First-principles data

When orthorhombic Ir5WTa6 (space group Cmmm) is calculated with DFT-LDA (remark: doubtful: it includes the strain energy of another functional's geometry), the formation energy from the elements is -0.41 eV atom⁻¹.

When Sr2LiCuP2 (space group Pmm2) (2 + 2 superlattice) is calculated with PET-OMat-S (machine-learned potential), the formation energy from the elements is -0.86 eV atom⁻¹.

When a freestanding sheet of PbAt2 (bilayer, parallel stacking, At over Pb) is calculated with rVV10, the interlayer binding energy Eb of the two sheets is 0.270 J m-2.

Experimentally, PdSi (Pnma) has a volume of 14.51 Å³/atom (diffraction). When MnP-type palladium monosilicide (space group Pnma) is calculated with HSE, the volume is 14.6 Å³/atom.

When cubic Mo2Ta (space group Fd-3m) is calculated with PET-OMat-S (machine-learned potential), the volume is 17.2 Å³/atom.

We ran LAK on tetragonal In2Ni (space group I4/mcm) (remark: doubtful: it includes the strain energy of another functional's geometry) and found that its formation energy from the elements is -0.06 eV atom⁻¹.

When orthorhombic HgAsP (space group Pbcm) (superlattice, 2/2 stacking) is calculated with GGA-PBEsol, the density is 7.694 g/cm3, the average nearest-neighbor distance is 2.625 Å, the a is 6.886 Å, the b lattice parameter is 5.880 Å, the avg. distance from P to its 3 NNs is 2.290 Å and the avg. distance from As to its 3 NNs is 2.467 Å.

We ran GGA-PBEsol on monoclinic RaN2 (space group C2/c) and found that its D(E) averaged from about 0.4 eV below to about 0.4 eV above EF is 0.558 states/eV per atom.